Compound & Space group & Theory & Volume [Å³ per atom] & experiment \\
\hline
Heusler Ru$_{2}$TiSn & - & r2SCAN & 15.3 & - \\
CaCuCoF7 & C2/c & HSE06 & 13.6 & - \\
Ca2FeSbO6 & P21/c & r2SCAN+U & 11.7 & - \\
Cu$_{4}$PdO$_{5}$ & No. 84 & HSE06 & 11.2 & - \\
Ti$_{2}$CN$_{4}$ & No. 1 & r2SCAN+rVV10 & 12.4 & - \\
KMn$_{4}$GaSe$_{2}$ & No. 123 & r2SCAN & 21.8 & - \\
Y$_{3}$NiHfN$_{5}$ & No. 2 & r2SCAN & 12.7 & - \\
Al$_{2}$WO$_{5}$ & No. 5 & r2SCAN & 9.5 & - \\
Cu$_{2}$CSe$_{3}$ & No. 1 & r2SCAN+rVV10 & 19.3 & - \\
InSn$_{2}$Te & No. 164 & r2SCAN+rVV10 & 35.7 & - \\
CrB$_{2}$ & No. 166 & r2SCAN & 7.8 & CrB2 (P6/mmm): volume 7.82 Å³/atom (diffraction) \\
SrSn$_{2}$Se$_{5}$ & No. 2 & r2SCAN & 28.5 & - \\